Computed values

AgAsOS in No. 4 was studied in DFT-r2SCAN, where its formation energy equals -0.58 eV/atom.

Ni3Pt2Cu in No. 12 was studied in DFT-r2SCAN, where its formation energy equals -0.08 eV/atom.

Within DFT-r2SCAN, Cr8Rh in I4/mmm is found to have a formation energy of 0.02 eV/atom.

Within DFT-r2SCAN, Pt3Tl2 in No. 194 is found to have a formation energy of -0.16 eV/atom.

Within r²SCAN+U+rVV10, Ag5MnCl8 in No. 82 is found to have a formation energy of -0.79 eV/atom.

Within DFT-r2SCAN, TaW3 in No. 166 is found to have a formation energy of -0.08 eV/atom.

Cs2PuI2Br4 in No. 139 was studied in r²SCAN+rVV10, where its formation energy equals -1.74 eV/atom.

CrNpOS2 in No. 12 was studied in DFT-r2SCAN, where its formation energy equals -2.14 eV/atom.

Within DFT-r2SCAN, Zr3TiZn2 in No. 65 is found to have a formation energy of -0.19 eV/atom.

Na2Pb2OsO6 in C2/m was studied in DFT-r2SCAN, where its formation energy equals -1.32 eV/atom.

Within r²SCAN+rVV10, CsCaVS4 in P21/m is found to have a formation energy of -1.57 eV/atom.

Within DFT-r2SCAN, YPd8In2 in C2/m is found to have a formation energy of -0.59 eV/atom.

NaMnSn2Cl8 in P2/m was studied in r²SCAN+U+rVV10, where its formation energy equals -1.33 eV/atom.

C14H10ClNO2 in No. 9 was studied in r²SCAN+rVV10, where its formation energy equals -0.15 eV/atom.

Within DFT-r2SCAN, SrMg2Ga4Al in No. 166 is found to have a formation energy of -0.20 eV/atom.

Within DFT-r2SCAN, La2Pt4GaSb3 in No. 115 is found to have a formation energy of -1.03 eV/atom.

C10H12N2O11S2U in P-1 was studied in r²SCAN+rVV10, where its formation energy equals -0.84 eV/atom.

Within DFT-r2SCAN, NdNiGa2 in No. 65 is found to have a formation energy of -0.69 eV/atom.

Within r²SCAN+U, Cs2LaPuO6 in No. 225 is found to have a formation energy of -2.65 eV/atom.

TaRh2Pt4 in No. 12 was studied in DFT-r2SCAN, where its formation energy equals -0.44 eV/atom.

Within r²SCAN+U+rVV10, MgV2Br6 in No. 12 is found to have a formation energy of -1.38 eV/atom.

Pt3Si in Pnma was studied in DFT-r2SCAN, where its formation energy equals -0.53 eV/atom. Measurements on Pt3Si (phase not stated) find a formation enthalpy of -210.9 kJ/mol.

BaPdCuAl in R3m was studied in DFT-r2SCAN, where its formation energy equals -0.49 eV/atom.

Within DFT-r2SCAN, SrPd2ZnGa in No. 119 is found to have a formation energy of -0.63 eV/atom.

Within DFT-r2SCAN, Sc2TiRh5Si2 in No. 127 is found to have a formation energy of -1.02 eV/atom.

PdIn in P213 was studied in DFT-r2SCAN, where its formation energy equals -0.57 eV/atom. In experiments on PdIn (Pm-3m), the formation enthalpy is -122.8 kJ/mol (powder, 320 K, liquid-tin solution calorimetry).

CaCuSi3 in No. 107 was studied in DFT-r2SCAN, where its formation energy equals -0.27 eV/atom.

Within DFT-r2SCAN, K2EuWO4(PO4) in No. 73 is found to have a formation energy of -2.67 eV/atom.

Ce3CuSiS7 in No. 173 was studied in DFT-r2SCAN, where its formation energy equals -1.83 eV/atom.

Within DFT-r2SCAN, LaCoAl in No. 12 is found to have a formation energy of -0.32 eV/atom.

La5MgCu4 in P4/mmm was studied in DFT-r2SCAN, where its formation energy equals -0.11 eV/atom.

Cs3GeF7 in No. 127 was studied in DFT-r2SCAN, where its formation energy equals -2.99 eV/atom.